Computed values

Within DFT-HSE06, ST12 germanium is found to have a formation energy of 0.17 eV atom⁻¹.

Experimentally, BiFeO3 (R3c) has a volume of 12.47 Å³/atom (295 K, diffraction). Within r2SCAN+rVV10, rhombohedral bismuth ferrite is found to have a V/N of 12.2 Å³/atom.